formula	symmetry	system	functional	remark	result	measured
Lu4AlNbO10	Cc	-3.6% biaxial strain in the (100) plane	HSEsol	-	calculated band gap 4.97 eV	-
Zr₄GeSb₇	Pm	-	r2SCAN meta-GGA	-	V/N 23.5 Å³/atom	-
SnSiO₄	Cmmm	-	DFT (PBEsol)	-	first-shell O bond distance (max.) 2.279 Å	-
HfPt6Si6	P6/mmm	-	PET-OMat-S (machine-learned potential)	-	wavenumber of the lowest-lying optical phonon at the Brillouin zone centre (negative if imaginary) -95.21 cm-1	-
TiZr₃O₈	I4/mmm	at p = 6 GPa	r2SCAN meta-GGA	-	ΔV/V -2.194 %	-
Ni₂Ag₃Cu₂Ga	Pmmm	-2% equibiaxial strain in (001)	DFT (PBE)	-	V/N 14.0 Å³/atom	-
KNaAgI3	Pmm2	-	SCAN	doubtful: it includes the strain energy of another functional's geometry	formation energy per atom -1.19 eV atom⁻¹	-
Sr2MgWO6	Fm-3m	-	DFT (PBE)	doubtful	relative energy E_rel (reference: P4/mbm structure) -181.6 meV/atom	-
Ca₂OsGaO₆	Fm-3m	-	MACE-MPA-0 (machine-learned potential)	not the ground state	formation energy per atom -2.09 eV atom⁻¹	-
PtCoNi₂Si₄	Pm	under uniaxial strain of +0.8% in the [010] direction	GFN1-xTB (tight binding)	doubtful: it relaxed to a cell whose proportions differ from the given one's by over 8%	strain energy 0.298 meV/atom; σ (uniaxial, tension positive) 0.661 GPa	-
Sr₂NbInO₆	Fm-3m	at p = 3 GPa	DFT (PBE)	-	V/N 13.8 Å³/atom	Sr2NbInO6 (P21/c) at ambient pressure: volume = 13.36 Å³/atom (diffraction)
chalcopyrite CuInSe₂	I-42d	under uniaxial strain of -3% in the [001] direction	DFT (PBEsol)	-	strain energy 2.505 meV/atom; σ (uniaxial, tension positive) -1.056 GPa	-
W₃MoO₁₂	Pmm2	-3% equibiaxial strain in (001)	HSE06@PBE	-	calculated band gap 1.98 eV	-
TiO2(B)	C2/m	-	MS2	-	calculated E_g^dir 3.299 eV	TiO2 (anatase, I41/amd): smallest direct gap = 3.5 eV
MnNbO₄	Cmmm	-	r2SCAN meta-GGA	not the ground state	total magnetic moment per atom 0.67 μB/atom	-
Ge₃C	R3m	-	GFN1-xTB (tight binding)	-	V/N 18.6 Å³/atom	-